Formula & Space group & Case & Theory & Result & experiment \\
\hline
trigonal CuMgCoO$_{3}$ & #156 & - & r2SCAN+U & atomic volume 10.6 Å^3/atom & - \\
orthorhombic Sc$_{3}$ZrO$_{5}$N & #24 & - & r2SCAN+rVV10 & computed electronic band gap 2.87 eV & - \\
triclinic La$_{4}$Co$_{5}$Ru & #2 & - & r2SCAN & atomic volume 20.4 Å^3/atom & - \\
MgPt3O4 & Cmmm & - & r2SCAN & E$_{form}$ -1.01 eV per atom & - \\
scheelite-type SrMoO4 & I41/a & - & r2SCAN & atomic volume 14.6 Å^3/atom & volume 14.59 Å³/atom (diffraction) \\
orthorhombic La$_{4}$Mn$_{3}$AlSi$_{4}$B$_{12}$ & #21 & - & r2SCAN & shear modulus 97 GPa; modulus of elasticity 231 GPa & - \\
monoclinic Zr$_{2}$PtSb$_{4}$ & #11 & - & r2SCAN+rVV10 & E$_{form}$ -0.66 eV per atom & - \\
Cr3Pt & Pm-3n & double counting: fixed, bands: r2scan, kelvin: 600 & r2SCAN+DMFT at 600 K with a fixed double counting & share of the density of states projected onto magnetic ions at the poorer gap edge in dynamical mean-field theory (0 if there is no gap or a wide band sets it) 0.00 % & - \\